Computed values

Al3AsPSb(010) [Imm2], slab thickness = 4.1 Å by HSE => calculated band gap 2.10 eV
HfSnS4 [C2/m], sheet, 2 layers by LDA => calculated band gap 0.15 eV
PbCdSeTe [R3m] by r2SCAN+rVV10 => calculated band gap 0.27 eV
wurtzite AlN(11-20), slab thickness = 9.3 Å by GGA-PBEsol => calculated band gap 2.99 eV [experimental value: bulk AlN (2H, P63mc): band gap 6.2 eV (300 K)]
BaHfO6SrZr [Pmmm] by PBE0@PBE => calculated band gap 5.97 eV
α-quartz GeO2 [P3221] by HSE06@PBE => calculated band gap 5.05 eV [experimental value: band gap 6.6 eV (hexagonal, quartz type)]
Br2F2LiSb(100) [Pmn21], slab thickness = 7.8 Å by PBE0@PBE => calculated band gap 4.86 eV
KNaNbO6Ta [Pmm2] by vdW-DF2 => calculated band gap 1.81 eV
Cl2NbS2 [C2/m] by PBE0@PBE => calculated band gap 2.93 eV [experimental value: band gap 1.89 eV (single crystal, 298 K, indirect, optical absorption)]
AlInSb2(11-20) [P3m1], slab thickness = 11.2 Å by HSE06@PBE => calculated band gap 1.33 eV
monoclinic O2Zr [P21/c] by GGA-PBEsol => calculated band gap 3.59 eV [experimental value: band gap 5.83 eV (monoclinic, direct)]
α-GeSe [Pnma], two-dimensional structure, 1 monolayer by HSE06@PBE => calculated band gap 1.50 eV [experimental value: GeSe (Pnma): band gap 1.26 eV (nanostructure, 4 layers, diffuse reflectance)]
SSeSn, two-dimensional structure by HSE06@PBE => calculated band gap 1.62 eV
CuGe2InO6 [R3] by PBE+U => calculated band gap 0.00 eV
gamma-BrCu [F-43m] by PW91 => calculated band gap 0.56 eV [experimental value: band gap 3.08 eV (γ, cubic, direct, at low temperature)]
Cd2HgSeTe2(11-20) [P3m1], slab thickness = 4.5 Å by r²SCAN => calculated band gap 1.91 eV
AsK4PZn [R3m] by PBE0@PBE => calculated band gap 2.05 eV
GeSi3O8 [P2/m] by GGA-PBEsol => calculated band gap 3.85 eV
MgO3Zn2(010) [Imm2], slab thickness = 19.4 Å by HSE06@PBE => calculated band gap 3.31 eV [experimental value: MgO3Zn2 (alloy, P63mc): band gap 3.99 eV (film, optical transmission)]
Ba2O6TiZr [Fm-3m] by GLLB-SC => calculated band gap 4.59 eV [experimental value: Ba2O6TiZr (alloy, Pm-3m): band gap 3.3 eV (diffuse reflectance)]
2H-SSeW, two-dimensional structure, 3L by HSE06@PBE => calculated band gap 0.87 eV [experimental value: SSeW (P3m1): optical gap 1.84 eV (film, 1 layer, photoluminescence band centre)]
CaCdCl4 [C2/m], two-dimensional structure, 1 monolayer by HSE06@PBE => calculated band gap 5.46 eV
SrF2 [Pnma], (001) surface, 7.4 Å film by PBE0@PBE => calculated band gap 9.04 eV
Cd2Mg3O5 [Immm] by HSE06@PBE => calculated band gap 2.83 eV